Calculated properties

Calculations on HfTiSi₂S₈ (space group No. 119) with DFT-r2SCAN (remark: doubtful) yield a mean electronic relative permittivity of 9.592 and a long-wavelength refractive index (mean over directions) of 3.097.
Calculations on NbAu (space group No. 67) with DFT-PBEsol yield a volume of 17.2 Å³/atom.
Calculations on ilmenite cadmium metastannate (space group No. 148) with DFT-r2SCAN yield a volume of 13.0 Å³/atom.
Calculations on Ga₅N₃As₂ (space group No. 160) (+2% biaxial (101̄0) strain at constant perpendicular cell length) with DFT-HSE06 yield a computed band gap of 0.00 eV.
With DFT-PBEsol, we obtain for LaPd₂Ga₃ (space group No. 191) an energy of formation of -0.79 eV/atom.
With GFN1-xTB (tight binding), we obtain for Ti₃HfCN₃ (space group No. 123) an elastic constant C44 of 91.36 GPa, a Poisson's ratio (Hill average) of 0.277, a longitudinal speed of sound in a polycrystal of 6.864 km/s, a transverse speed of sound in a polycrystal of 3.812 km/s and an elastic Debye temperature of 592.1 K.
Calculations on ZrRh2 (space group P63/mmc) with DFT-PBEsol yield a bulk modulus of 210 GPa.
Calculations on Ba₃SrZn₂As₂Sb₂ (space group No. 6) with DFT-HSE06 yield a highest zone-centre vibration of the computed cell of 252.9 cm⁻¹ and an energy of mixing from Ba2ZnAsSb and Sr2ZnAsSb in the P21/m structure of 4.907 meV/atom.
With HSE06+D3(BJ), we obtain for Nb₄C₂SeSTe₂ (space group No. 8) a computed band gap of 0.00 eV.
With DFT-r2SCAN, we obtain for HgTl₂Cl₂ (space group No. 139) a computed smallest direct gap of 2.880 eV.
Calculations on Cd₃HgZn₃Te₇ (space group No. 160) with Stillinger-Weber (force field) yield a bulk modulus of 48 GPa.
Calculations on PtPdCo3Ni (space group R3m) with DFT-PBEsol yield a Poisson's ratio (Hill average) of 0.333, a longitudinal speed of sound in a polycrystal of 5.277 km/s, a transverse speed of sound in a polycrystal of 2.639 km/s and an elastic Debye temperature of 384.8 K.
With PET-MAD-S 1.6 (machine-learned potential), we obtain for SrRh₂As₂ (space group No. 154) (fixed SrRh₂P₂ cell) a lowest optical phonon at the zone centre (negative if imaginary) of 77.21 cm⁻¹.
With DFT-HSE06, we obtain for CdGdNiGe₂ (space group No. 22) a volume of 18.6 Å³/atom.
Calculations on HfRh (space group No. 63) with DFT-r2SCAN yield a computed band gap of 0.00 eV. Experiment gives HfRh (phase not stated) a band gap of 0 eV (a metal, no gap).
Calculations on Co₂FeSn (space group No. 123) with DFT-PBEsol (remark: without LO-TO splitting) yield a top optical phonon of 280 cm-1.
Calculations on Cu₂Al₂SeSTe₂ (space group No. 5) (under uniaxial strain of +3% in the [010] direction, other dimensions fixed) with optB88-vdW yield an energy relative to the unstrained cell of 4.927 meV/atom and a uniaxial stress, positive in tension of 2.157 GPa.
With r2SCAN+SOC, we obtain for K4Br2IClF4 (space group Amm2) an energy of formation of -2.02 eV/atom.
With DFT (LDA), we obtain for In2Al3As4Sb (space group R3m) a hole mass (harmonic mean over directions) of 0.122 m_e.
Calculations on LuTaSe₄ (space group No. 13) (-2% [010] uniaxial strain) with DD-RSH-CAM yield a computed smallest direct gap of 1.247 eV.
Calculations on CaSc₂Pd₃ (space group No. 123) with SevenNet-l3i5 (machine-learned potential) yield a volume of 19.6 Å³/atom.
With DFT-HSE06, we obtain for Cs₂RbAlF₆ (space group No. 225) a computed smallest direct gap of 8.910 eV.
With DFT-r2SCAN, we obtain for K2PdBr4 (space group I4/mmm) a volume of 34.1 Å³/atom. Experimentally, K2PdBr4 (P4/mmm) has a volume of 33.79 Å³/atom (diffraction).
Calculations on LaMn₂SbAs (space group No. 63) with PBEsol+DMFT yield a largest lasting moment of a d shell in the paramagnet of 2.615 μB and a largest instantaneous moment of a d shell of 3.041 μB.
Calculations on Sc₂Ni₈AlIn (space group No. 71) with WC yield a density of states within about 0.4 eV of the Fermi level of 0.760 states/eV per atom.
Calculations on Ba₂SrLu₄O₉ (space group No. 146) with DFT-PBEsol yield a mean electronic relative permittivity of 4.308, a long-wavelength refractive index (mean over directions) of 2.075 and a birefringence (extraordinary less ordinary index) of 0.027.
Calculations on MgGeP₂O₈ (space group No. 12) with SevenNet-0+D3(BJ) (machine-learned potential) (remark: without LO-TO splitting) yield a top optical phonon of 1195 cm-1.
With r2SCAN+SOC, we obtain for In3AlPAs3 (space group Pmm2) a volume of 26.2 Å³/atom.
With rVV10, we obtain for Nb₂MoS₆ (space group No. 8) an energy of formation of -1.11 eV/atom.
With CHGNet 0.3.0+D3(BJ) (machine-learned potential), we obtain for strontium metavanadate (SrV₂O₆) (space group No. 12) (biaxially strained by +0.8% in the (010) plane) an energy relative to the unstrained cell of 0.480 meV/atom and a mean in-plane stress, positive in tension of 0.579 GPa.
With DFT-PBEsol, we obtain for LiCdBiF₆ (space group No. 143) (remark: without LO-TO splitting) a top optical phonon of 415 cm-1.
With DFT-HSE06, we obtain for KNa₂VO₄ (space group No. 121) an energy of formation of -2.23 eV/atom.